DFT results

Zr$_2$CN [#123], [001] axis strained uniaxially by +1.5%
functional: DFT (PBE)
volume: 13 Å^3/atom

SnCdAs$_2$ [#39]
functional: DFT (PBEsol)
volume: 28 Å^3/atom

alpha-GeTe [#160]
functional: r²SCAN+rVV10
volume: 27 Å^3/atom
experimental value: GeTe (Fm-3m): volume = 27.16 Å³/atom (diffraction)

HfTi3Si4 [Pm]
functional: DFT (r2SCAN)
volume: 15 Å^3/atom

Si$_3$CGe$_2$ [#156], (0001) in-plane biaxial strain of -3%
functional: DFT (PBEsol)
volume: 17 Å^3/atom

ordered GaSe$_{0.5}$S$_{0.5}$ [#156], [1$\bar{1}$00] axis strained uniaxially by +1%
functional: PBE+D3(BJ)
volume: 23 Å^3/atom

Hg$_2$CuIr [#123]
functional: DFT (PBE)
volume: 17 Å^3/atom

Ga-I, [010] axis strained uniaxially by +1.6%
functional: DFT (PBEsol)
volume: 20 Å^3/atom
experimental value: unstrained Ga (Cmce): volume = 19.47 Å³/atom (diffraction)

ordered Ge$_{0.5}$Si$_{0.5}$O$_2$ [#12], at 3 GPa
functional: rigid-ion Morse (force field)
volume: 9 Å^3/atom

ScIrSb [P-62m]
functional: PET-MAD-S 1.6 (machine-learned potential)
volume: 19 Å^3/atom

HgCdSeTe [#156]
functional: DFT (PBE)
volume: 34 Å^3/atom

WMo [R-3m]
functional: MACE-MPA-0 (machine-learned potential)
volume: 16 Å^3/atom